{"compound": "PbFCl-type gadolinium oxide chloride", "method": "HSE", "cell volume per atom [Å³ per atom]": 18.1}
{"compound": "Ta2NbMo3", "space_group": "R-3m, #166", "method": "PET-OMAD-S (machine-learned potential)", "cell volume per atom [Å³ per atom]": 17.0}
{"compound": "ordered Hg0.5Zn0.5Se0.75Te0.25", "space_group": "Cm, #8", "system": "+1.2% equibiaxial strain in (001)", "method": "GGA-PBEsol", "cell volume per atom [Å³ per atom]": 27.1}
{"compound": "PdPtAgGa", "space_group": "I4/mmm, #139", "method": "rev-vdW-DF2", "cell volume per atom [Å³ per atom]": 15.6}
{"compound": "NiCu4", "space_group": "I4/m", "method": "GGA-PBEsol", "cell volume per atom [Å³ per atom]": 11.1}
{"compound": "TlCu4S3", "space_group": "P4/mmm, #123", "method": "PET-OMAD-S (machine-learned potential)", "cell volume per atom [Å³ per atom]": 16.7}
{"compound": "NaAgF2", "space_group": "P21/m, #11", "method": "GGA-PBEsol", "cell volume per atom [Å³ per atom]": 13.3}
{"compound": "ordered InGa0.5Al0.5O3", "space_group": "P-6m2, #187", "system": "+0.8% equibiaxial strain in (0001)", "method": "GGA-PBEsol", "cell volume per atom [Å³ per atom]": 11.4}
{"compound": "NbSn2", "space_group": "I4/mmm, #139", "method": "r2SCAN+rVV10+SOC", "cell volume per atom [Å³ per atom]": 20.5, "measured": "NbSn2 (Fddd): volume 22.12 Å³/atom (diffraction)"}
{"compound": "Be3SnS2Te2", "space_group": "P3m1, #156", "system": "at p = 6 GPa", "method": "r²SCAN", "cell volume per atom [Å³ per atom]": 19.0}
{"compound": "chalcopyrite cadmium germanium diarsenide", "space_group": "I-42d, #122", "system": "-1.5% uniaxial strain parallel to [110]", "method": "AM05", "cell volume per atom [Å³ per atom]": 25.1}
{"compound": "InAl2BP4", "space_group": "R3m, #160", "method": "mBEEF", "cell volume per atom [Å³ per atom]": 19.4}
{"compound": "Ta2NbN3", "space_group": "Cm, #8", "method": "PET-OMAD-S (machine-learned potential)", "cell volume per atom [Å³ per atom]": 10.6}
{"compound": "Pb4GeS3Se2", "space_group": "I4mm, #107", "method": "GGA-PBEsol", "cell volume per atom [Å³ per atom]": 25.7}
{"compound": "BeZn3S3Se", "space_group": "R3m, #160", "method": "PET-OMat-S+D3(BJ) (machine-learned potential)", "cell volume per atom [Å³ per atom]": 18.7}
{"compound": "CaPdF6", "space_group": "Fm-3m, #225", "system": "+2% equibiaxial strain in (111)", "method": "GGA-PBEsol", "cell volume per atom [Å³ per atom]": 17.8, "measured": "unstrained CaPdF6 (R-3): volume 14.18 Å³/atom (diffraction)"}
{"compound": "LiMgLaPd2", "space_group": "I-4m2", "system": "-0.8% uniaxial strain along [100]", "method": "vdW-DF-cx", "cell volume per atom [Å³ per atom]": 20.1}
{"compound": "kesterite copper zinc tin sulphide", "method": "MS1", "cell volume per atom [Å³ per atom]": 20.1, "measured": "volume 20.02 Å³/atom (293 K, diffraction)"}
{"compound": "TiNi4Ga", "space_group": "Cmmm, #65", "method": "SevenNet-0 (machine-learned potential)", "cell volume per atom [Å³ per atom]": 12.8}
{"compound": "ZrNb5", "space_group": "Cmmm, #65", "method": "DFT-LDA", "cell volume per atom [Å³ per atom]": 17.6}
{"compound": "Cd2Hg2SeS2Te", "space_group": "Pm", "method": "GGA-PBEsol", "cell volume per atom [Å³ per atom]": 28.0}
{"compound": "iron diboride", "space_group": "P6/mmm, #191", "method": "GGA-PBEsol", "cell volume per atom [Å³ per atom]": 7.1, "measured": "volume 8.12 Å³/atom (diffraction)"}
{"compound": "15R-zinc monosulfide", "system": "+0.8% equibiaxial strain in (0001)", "method": "r²SCAN", "cell volume per atom [Å³ per atom]": 19.8, "measured": "unstrained ZnS (15-layer polytype, R3m): volume 19.85 Å³/atom (diffraction)"}
{"compound": "Ta6CN5", "space_group": "R32, #155", "method": "DFT-LDA", "cell volume per atom [Å³ per atom]": 10.5}
{"compound": "Ba3Rh6Zn2Cd", "space_group": "C2/m, #12", "method": "HSE", "cell volume per atom [Å³ per atom]": 24.2}
{"compound": "magnesium chromate(VI)", "space_group": "Cmcm, #63", "method": "GGA-PBEsol", "cell volume per atom [Å³ per atom]": 12.1, "measured": "volume 11.78 Å³/atom (diffraction)"}
{"compound": "Mg3Pt2Au", "space_group": "P4/mmm, #123", "system": "+1.5% equibiaxial strain in (110)", "method": "r²SCAN", "cell volume per atom [Å³ per atom]": 16.4}
{"compound": "WC-type ruthenium monoboride", "method": "GGA-PBEsol", "cell volume per atom [Å³ per atom]": 9.9}
{"compound": "Sc2CS", "space_group": "R3m, #160", "method": "vdW-DF", "cell volume per atom [Å³ per atom]": 16.0}
{"compound": "ThSi2-type yttrium disilicide", "space_group": "I41/amd, #141", "system": "-1.5% uniaxial strain parallel to [100]", "method": "PET-OMat-S (machine-learned potential)", "cell volume per atom [Å³ per atom]": 19.2, "measured": "unstrained YSi2 (P6/mmm): volume 17.53 Å³/atom (diffraction)"}
{"compound": "Au2As", "space_group": "Fm-3m", "method": "AM05", "cell volume per atom [Å³ per atom]": 19.7}
{"compound": "CuAg3", "space_group": "Pm-3m, #221", "method": "GGA-PBEsol", "cell volume per atom [Å³ per atom]": 15.4}